DFT results

Q: What does DFT-r2SCAN give for V2GaC in P63/mmc (+1.2% biaxial strain in the (10-10) plane)?
A: The cell volume per atom is 12.0 Å^3/atom.

Task: estimate the DFT-r2SCAN result for rhombohedral PbSrPBr in R3m, no. 160 (uniaxially strained by +1.5% along [11̄00]).
Answer: computed direct gap Eg,dir 1.703 eV

Q: What does r2SCAN+rVV10 give for monoclinic Pb₂Sn₆Se₇S in Cm, no. 8 (-1% (010) biaxial strain)?
A: The distance from Se to its farthest first-shell neighbor is 3.174 Å and the lattice strain perpendicular to the (010) planes is 0.643 %.

Q: What does SCAN give for rhombohedral lithium nitrate (LiNO₃) in R3̄c, no. 167 (uniaxial ε_[11̄00] = +1.5%, ε⊥ = 0)?
A: The computed direct gap Eg,dir is 3.841 eV.

Task: estimate the B3PW91 result for zincblende zinc polonide.
Answer: cell volume per atom 32.0 Å^3/atom
In the lab, ZnPo (F-43m) shows a volume of 31.39 Å³/atom (diffraction).

Q: What does HLE17 give for orthorhombic chromium sesquioxide (Cr₂O₃) in Immm, no. 71 (↑↑↓)?
A: The largest single-site spin moment (m_max) is 2.979 μB.
Experimentally, Cr2O3 (corundum, R-3c) has an ordered moment of 2.76 μB (for Cr, extrapolated to 0 K).

Task: estimate the MACE-MPA-0 (machine-learned potential) result for orthorhombic HfZr₂TiO₈ in C222, no. 21 (+1.5% (010) biaxial strain).
Answer: cell volume per atom 14.2 Å^3/atom

Task: estimate the MACE-MPA-0 (machine-learned potential) result for Mn2CuSnS4 in I-42m.
Answer: lowest optical-branch frequency at the BZ center (negative for an imaginary mode) 62.48 cm^-1